Simulation summary

[HISS] Zr3CuAu2Ga3Sn3 (space group P-1, #2), -1% biaxial strain in the (010) plane: volume per atom = 18.5 Å³ per atom
[r2SCAN+rVV10] PoSe2 (space group C2/m, #12): volume per atom = 29.1 Å³ per atom
[HSE] Ba2MgCl6 (space group P-62m, #189): volume per atom = 25.6 Å³ per atom
[HSE] Cd4SSe2Te (space group P-4m2, #115), at 4 GPa: volume per atom = 27.6 Å³ per atom
[N12] Cs2MgZnAg2Se4 (space group C222, #21): volume per atom = 29.6 Å³ per atom
[HSE] Ga2AlN2P (space group P3m1, #156): volume per atom = 13.7 Å³ per atom
[revM06] CdHg3Se2Te2 (space group Cmm2, #35): volume per atom = 32.2 Å³ per atom
[PET-OMat-S+D3(BJ) (machine-learned potential)] In3Ga3S3Te2Se (space group P31m, #157): volume per atom = 26.9 Å³ per atom
[GGA-PBEsol] Sc6Sn2O (space group Fm-3m, #225): volume per atom = 19.3 Å³ per atom
[LDA] K4H2ClBr (space group P2/m, #10): volume per atom = 25.7 Å³ per atom
[HSEsol] BaZnGa (space group P63/mmc): volume per atom = 28.3 Å³ per atom
[rVV10] ZrHf2S2Se4 (space group P-3m1): volume per atom = 24.8 Å³ per atom
[r²SCAN] Ca2LaNi (space group P4mm, #99): volume per atom = 31.0 Å³ per atom
[r²SCAN] CaCrMnP2 (space group I-4m2, #119) (remark: doubtful: it relaxed to a cell whose proportions differ from the given one's by over 8%): volume per atom = 16.6 Å³ per atom
[r²SCAN] Fe3Ni3SbAs2 (space group P-62m, #189) (remark: not the ground state): volume per atom = 13.8 Å³ per atom
[LDA] Pb2MgSnSe4 (space group P2/m, #10), +2.25% uniaxial strain along [010]: volume per atom = 26.0 Å³ per atom
[r2SCAN+D4] MgCaO2 (space group R3m, #160), at 4 GPa: volume per atom = 14.1 Å³ per atom
[MACE-MPA-0 (machine-learned potential)] TiNiGe (space group Pnma, #62): volume per atom = 14.1 Å³ per atom
[r²SCAN] palmierite-type Ba3Nb2O8, -3% biaxial strain in the (10-10) plane: volume per atom = 17.0 Å³ per atom [experiment: unstrained Ba3Nb2O8 (R-3m): volume = 17.29 Å³/atom (diffraction)]
[r2SCANh] In2Al2P3Sb (space group R3m, #160): volume per atom = 25.0 Å³ per atom
[GGA-PBEsol] Y2HfN3 (space group P-3m1, #164): volume per atom = 13.1 Å³ per atom
[PET-OMat-S+D3(BJ) (machine-learned potential)] CdHgZn4S6 (space group P3m1, #156): volume per atom = 21.4 Å³ per atom
[HSE] YRu2Si2 (space group Fmmm, #69): volume per atom = 16.4 Å³ per atom
[r2SCAN+rVV10] W2Mo2Te5SSe2 (space group Pm, #6): volume per atom = 23.5 Å³ per atom